Simulation summary

With DFT-HSE06, we obtain for Tl2CaCdF6 (No. 51) a calculated direct gap E_g^dir of 4.48 eV.

With DFT-r2SCAN, we obtain for Hf3Ta2Si3N (10-11) (No. 193) a specific surface energy of 2.4 J/m2.

With DFT-r2SCAN, we obtain for KAg2VS4 (No. 121) a calculated density of 3.84 g/cc, a signed distance to the hull of all other phases (positive above) of 20 meV per atom and a cohesive energy E_c of 3.67 eV per atom.

Calculations on Li3Pr2(BO3)3 (No. 14) with DFT-HSE06 (remark: 4f levels left out) yield a calculated direct gap E_g^dir of 6.43 eV.

With DFT-HSE06, we obtain for YSnI5 (No. 12) a calculated direct gap E_g^dir of 3.33 eV.

Calculations on Ba2AuO3 (010) (No. 63) with r2SCAN+rVV10 yield a specific surface energy of 0.8 J/m2.

Calculations on Tm2BeO4 (210) (No. 62) with DFT-r2SCAN yield a specific surface energy of 1.1 J/m2.

With DFT-r2SCAN, we obtain for the (100) surface of ScHfO3F (P21/c) an E_vac − E_VBM of 7.1 eV.

Calculations on CaGa (No. 141) with DFT-r2SCAN yield an atomic volume of 26 Å³/atom.

With DFT-r2SCAN, we obtain for ZrAl (No. 194) a ΔH_f of -0.5 eV per atom. Experimentally, ZrAl (Cmcm) has a formation enthalpy of -106 kJ/mol, or -0.5493 eV/atom (Knudsen effusion).

With DFT-r2SCAN, we obtain for delafossite AuAlO2 (No. 166) a magnetic moment of 0.0 μB/atom.

Calculations on BaPdO3 (No. 194) with an optimally tuned hybrid (PBE-based) yield a tuned short-range Fock exchange fraction α of 20.8 % and a position variance ⟨r²⟩ − ⟨r⟩² of the tuning Wannier function of 1.41 Å².